Simulation summary

- wurtzite aluminum nitride: PBE+D3 average volume per atom 10.5 A^3/atom; vs measured: volume 10.43 Å³/atom (diffraction)
- GdRu2Ge2 (I4/mmm), -0.5% biaxial strain in the (001) plane: PBEsol average volume per atom 17.4 A^3/atom
- In₂Sc₅N₇ (I4/mmm, tetragonal): PBEsol average volume per atom 11.6 A^3/atom
- Li3AlAs2Mo2O14 (P-1), +1.2% uniaxial strain along [001]: SevenNet-0+D3(BJ) (machine-learned potential) average volume per atom 11.4 A^3/atom; vs measured: unstrained Li3AlAs2Mo2O14 (P-1): volume 11.31 Å³/atom (298 K, diffraction)
- IrAuGe2 (Pmn21): PET-OMAD-S (machine-learned potential) average volume per atom 16.5 A^3/atom
- γ-TiCu (P4/nmm), -1% biaxial strain in the (100) plane: EAM (force field) average volume per atom 14.8 A^3/atom; vs measured: unstrained TiCu (P4/nmm): volume 14.22 Å³/atom (diffraction)
- Mg2Br3I (P-6m2): LDA average volume per atom 31.2 A^3/atom
- tin carbide (P6̄m2, hexagonal): LDA average volume per atom 17.8 A^3/atom
- CaSrGe (Pnma, orthorhombic): PET-OMAD-S (machine-learned potential) average volume per atom 29.5 A^3/atom; vs measured: volume 30.77 Å³/atom (diffraction)
- GaInP₂ (Pmn2₁, orthorhombic): PBEsol average volume per atom 22.6 A^3/atom
- BiAgCs₂IBr₅ (I4mm, tetragonal), at a pressure of 6 GPa: PET-OMat-S (machine-learned potential) average volume per atom 32.7 A^3/atom
- corundum-type chromia, (101̄0) biaxial strain, ε = +2%: r²SCAN average volume per atom 9.9 A^3/atom; vs measured: unstrained Cr2O3 (R-3c): volume 9.64 Å³/atom (diffraction)
- Hg2SeTe (P3m1): PBEsol average volume per atom 31.8 A^3/atom
- Al₂BiLaO₆ (I4̄2m, tetragonal), under uniaxial strain of +0.75% in the [100] direction: PET-OMat-S (machine-learned potential) average volume per atom 11.1 A^3/atom
- VBi₂SbO₈ (I4̄, tetragonal): PET-OMAD-S (machine-learned potential) average volume per atom 13.1 A^3/atom
- 10H-SiC (P3m1), +2% uniaxial strain along [1-100]: GFN1-xTB (tight binding) average volume per atom 11.4 A^3/atom; vs measured: unstrained SiC (P3m1): volume 10.34 Å³/atom (diffraction)